Computed values

r2SCAN meta-GGA predicts that monoclinic Zn2Mg4S4TeSe in Cm has a volume of 23.7 A^3/atom.
r2SCAN meta-GGA predicts that triclinic BaBSe3 in P1 has a volume of 29.5 A^3/atom.
PET-OMat-S (machine-learned potential) gives tetragonal magnesium silver indium selenide (Mg2AgInSe4) in I-42m ((100) in-plane biaxial strain of -0.75%) a volume of 27.8 A^3/atom.
HSE06 hybrid DFT gives orthorhombic ordered Rb0.5Na0.5Mg0.25Zn0.75As in Fmm2 (1.5 GPa) a volume of 24.1 A^3/atom.
DFT (PBEsol) gives orthorhombic lead zinc sulfide (Pb3ZnS4) in Amm2 a volume of 23.2 A^3/atom.
HSE06 hybrid DFT gives Mg3Hf2ZrPd6 in Immm a volume of 17.2 A^3/atom.
r2SCAN meta-GGA predicts that orthorhombic ordered PbGe0.4Si0.6 in Imm2 has a volume of 30.0 A^3/atom.
DFT (PBEsol) predicts that tetragonal barium iron rhodium phosphide (BaFeRhP2) in I-4m2 (+0.5% axial strain in the [001] direction) has a volume of 18.4 A^3/atom.
HSE06 hybrid DFT predicts that Zn2C3 in C2/m has a volume of 11.8 A^3/atom.
DFT (PBEsol) gives rhombohedral cadmium selenide (CdSe) in R3m a volume of 28.1 A^3/atom. In the lab, CdSe (P63mc) shows a volume of 28.05 Å³/atom (diffraction).
DFT (PBEsol) gives trigonal AgYSeS in P3m1 ((0001) in-plane biaxial strain of +1%) a volume of 23.9 A^3/atom.
HSE06+D3(BJ) predicts that WSeTe in Pm has a volume of 21.4 A^3/atom.
PET-OMat-S (machine-learned potential) predicts that monoclinic intermetallic La2Ag3In in Cm has a volume of 25.5 A^3/atom.
PET-OMAD-S (machine-learned potential) gives antiperovskite PbSr3O a volume of 26.8 A^3/atom. When it is measured, the volume is 27.32 Å³/atom (diffraction).
HISS predicts that In4Al4NAs7 in R3m has a volume of 23.4 A^3/atom.
HSE06 hybrid DFT predicts that tetragonal intermetallic Zr4AgCu in P4/mmm has a volume of 20.5 A^3/atom.
DFT (PBEsol) gives trigonal thallium sulfide (Tl2S) in P-3m1 (remark: doubtful: it relaxed to a cell whose proportions differ from the given one's by over 8%) a volume of 29.2 A^3/atom. Measurements on it find a volume of 28.71 Å³/atom (diffraction).
r²SCAN+D4 gives rhombohedral ordered CaMg1.5Zn0.5 in R-3m a volume of 25.7 A^3/atom.
r²SCAN+SOC predicts that cubic tantalum aluminum fluoride (TaAlF6) in Fm-3m has a volume of 23.9 A^3/atom.
OFR2 predicts that tetragonal intermetallic Pt5Au in P4/mmm has a volume of 15.4 A^3/atom.
DFT-LDA predicts that tetragonal yttrium scandium indium nitride (YSc2InN) in P4/mmm (+0.75% axial strain in the [110] direction) has a volume of 18.2 A^3/atom.
r²SCAN+D3(BJ) predicts that monoclinic ScAs3Se4Te2 in Cm has a volume of 26.1 A^3/atom.
r²SCAN+D3(BJ) gives tetragonal ordered Rb0.5K0.5LiSe in P4mm ((110) in-plane biaxial strain of +3%) a volume of 26.0 A^3/atom.
HSE06 hybrid DFT predicts that tetragonal indium tin sulfide (In2SnS) in I-42d has a volume of 31.0 A^3/atom.